Co2Ni2SiGe (#187) | DFT (r2SCAN) | average DOS within approximately ±0.2 eV of the Fermi level 0.463 states/eV per atom | spin polarisation near the Fermi level -24.73 % | maximum local spin moment 1.294 Bohr magnetons
ZrGeSi2O8 (#6) | DFT (PBEsol) | calculated VBM–CBM gap 1.5 eV
GaAlAsSb (#160) | DFT (PBE) | bulk modulus B 54 GPa
Ge3Si3N8 (#6) | DFT (PBE) | average volume per atom 12 Å^3/atom
AuGaAlSb3 (Imm2) | DFT (PBEsol) | average DOS within approximately ±0.2 eV of the Fermi level 0.379 states/eV per atom
rutile SnO2, P = 4 GPa | DFT (PBEsol) (remark: doubtful) | average volume per atom 12 Å^3/atom; vs observed: SnO2 (P42/mnm) at ambient pressure: volume = 11.91 Å³/atom (diffraction)
InGaO3 (#148) | HSE06@PBE | calculated VBM–CBM gap 3.0 eV; vs observed: InGaO3 (β-Ga2O3 type, C2/m): band gap = 3.3 eV (approximate)
Bi2O3 (#164), P = 3 GPa | DFT (PBE) (remark: without LO-TO splitting) | highest-frequency Γ mode without LO–TO splitting 415 cm^-1
WZrSe4 (#187) | DFT-LDA (remark: doubtful) | average DOS within approximately ±0.2 eV of the Fermi level 0.218 states/eV per atom
TiPt3Si4 (Pm), -0.75% biaxial strain in the (001) plane | DFT (r2SCAN) (remark: doubtful: the average over energy may be far from the value at the Fermi level itself, and can even change the other way) | average DOS within approximately ±0.2 eV of the Fermi level 0.501 states/eV per atom
CoNi3Si8 (#47), ε_biax = -2% in the (001) plane | GFN1-xTB (tight binding) | average volume per atom 14 Å^3/atom
MgHgZn6S8 (P3m1) | TPSS | hole effective mass (harmonic mean over directions) 0.555 m₀
YSc2N3 (#139), ε_biax = +1.6% in the (001) plane | PET-OMat-S (machine-learned potential) (remark: without LO-TO splitting) | highest-frequency Γ mode without LO–TO splitting 579 cm^-1
SiGe7 (#215), ε_biax = +1% in the (110) plane | DFT (PBEsol) | mass density 4.859 g/cm³ | mean nearest-neighbor separation 2.443 Å | minimum first-shell coordination distance d_min of Si 2.426 Å | largest Si–ligand distance in the first coordination shell 2.438 Å | out-of-plane strain normal to (110) -0.450 %
AlB2-type YB2 | DFT (PBE) (remark: without LO-TO splitting) | highest-frequency Γ mode without LO–TO splitting 636 cm^-1
Cd2Au (#140) | DFT (r2SCAN) | average volume per atom 21 Å^3/atom
Ga2S3 (Imm2), at 4 GPa | SCAN | average volume per atom 20 Å^3/atom; vs observed: Ga2S3 (Cc) at ambient pressure: volume = 21.34 Å³/atom (294 K, diffraction)
tetragonal WO3 (P4/ncc), -3% uniaxial strain along [110] | DFT (PBEsol) | calculated lowest direct band-gap energy E_dir 1.218 eV; vs observed: unstrained WO3 (P21/c): smallest direct gap = 3.5 eV (direct optical gap, photoelectrochemical)
Mn5CuSe6 (#148) | MACE-MPA-0 (machine-learned potential) (remark: not the ground state) | elastic constant C44 17.28 GPa | isotropic Poisson ratio (VRH) 0.346 | polycrystalline longitudinal sound velocity 3.790 km s⁻¹ | transverse wave speed cT in a polycrystalline solid 1.837 km s⁻¹ | elastic-constant Debye temperature TD 227.8 K
SnGe3 (#156) | PET-MAD-S 1.6 (machine-learned potential) | average volume per atom 26 Å^3/atom
CuPt-type InGaAs2, ε_biax = -0.5% in the (0001) plane | DFT (PBE) | lowest ω_opt(Γ) (< 0 if imaginary) 48.68 cm^-1
RuIrGa2 (#123) | PET-OMat-S (machine-learned potential) | lowest ω_opt(Γ) (< 0 if imaginary) 81.16 cm^-1
MgZnO2 (#31), ε_biax = -0.8% in the (001) plane | AM05 | average volume per atom 12 Å^3/atom
HfNbN2 (#12) | DFT (PBEsol) | average DOS within approximately ±0.4 eV of the Fermi level 0.377 states/eV per atom
Sc5AlN6 (#12) | DFT (PBEsol) | cell length a 13.61 Å | b-axis length 3.119 Å | c-axis lattice parameter 6.225 Å | mass density 4.336 g/cm³ | mean nearest-neighbor separation 2.174 Å | β (conventional cell) 103.2 degrees
Ca2Ge (#194) | MACE-MPA-0 (machine-learned potential) | average volume per atom 27 Å^3/atom; vs observed: Ca2Ge (P63mc): volume = 31.39 Å³/atom (diffraction)
Co3Ir (Pmm2), +1% biaxial strain in the (001) plane | SevenNet-0 (machine-learned potential) | average volume per atom 12 Å^3/atom
Cd4Zn3SeTe6 (#160) | PET-MAD-S 1.6 (machine-learned potential) | Hill shear modulus 17.64 GPa | VRH-averaged elastic modulus E 46.46 GPa | elastic constant C11 68.81 GPa | elastic constant C12 29.19 GPa | elastic constant C13 26.43 GPa | elastic constant C33 79.75 GPa
K2PdC2 (#164) | hybrid DFT (HSE06) | calculated lowest direct band-gap energy E_dir 2.216 eV; vs observed: smallest direct gap = 2.55 eV (powder, diffuse reflectance)
Nb2CoNi (#47) | PET-OMat-S (machine-learned potential) (remark: without LO-TO splitting) | highest-frequency Γ mode without LO–TO splitting 264 cm^-1
GeBiSb3S7 (#156), P = 0.5 GPa | rVV10 | dilatation ΔV/V -1.230 %
diamond cubic Si | MACE-MPA-0 (machine-learned potential) (remark: without LO-TO splitting) | highest-frequency Γ mode without LO–TO splitting 424 cm^-1; vs observed: highest zone-centre phonon = 520.9 cm⁻¹ (Raman)